DFT (PBE) gives an In-for-Ge substitution in ordered Ge0.25Si0.75 [R-3, no. 148] (1 out of 8) a lattice constant a of 9.662 Å, a cell parameter along the c axis of 5.797 Å, an average distance from the dopant site to its 4 nearest neighbors of 2.653 Å and a per-atom volume change ΔV/V_0 of 1.201 %.

DFT (PBEsol) predicts that an O-for-N substitution in Zr2CN [R-3m, no. 166] (1 out of 7) has a lattice constant a of 3.263 Å, a cell parameter along the c axis of 16.01 Å, an average distance from the dopant site to its 6 nearest neighbors of 2.361 Å and a per-atom volume change ΔV/V_0 of 0.033 %.

DFT (PBE) gives MgCdZn2O4 [Pm] a lattice constant a of 5.440 Å, a b lattice parameter of 3.361 Å and a cell parameter along the c axis of 5.868 Å.

DFT (PBEsol) gives an ultrathin sheet of GeSb2STe3 a lattice constant a of 4.099 Å and a thickness t measured between outermost atomic centres of 10.43 Å.

DFT (PBEsol) gives an In-for-Ni substitution in ilmenite NiTiO3 (1 out of 8) (remark: not the ground state) a lattice constant a of 5.032 Å, a cell parameter along the c axis of 13.71 Å, an average distance from the dopant site to its 6 nearest neighbors of 2.142 Å and a per-atom volume change ΔV/V_0 of 2.365 %.

DFT (PBEsol) predicts that Re2C [P63/mmc] has a lattice constant a of 2.839 Å and a cell parameter along the c axis of 9.832 Å. Experiment gives it a = 2.842, c = 9.858 Å (powder XRD).

DFT (PBE) gives TiMoN2 [P-6m2, no. 187] a lattice constant a of 2.895 Å, a cell parameter along the c axis of 5.413 Å, a density of 7.262 g cm⁻³, a ⟨d_NN⟩ of 2.147 Å and a separation of the closest pair of atoms of 2.143 Å.

DFT (PBEsol) gives Si substituting for C in Lu6ZnSnC2 [P4/mmm] (1 in 6) a lattice constant a of 4.757 Å, a cell parameter along the c axis of 9.522 Å, an average distance from the dopant site to its 6 nearest neighbors of 2.564 Å and a per-atom volume change ΔV/V_0 of 4.707 %.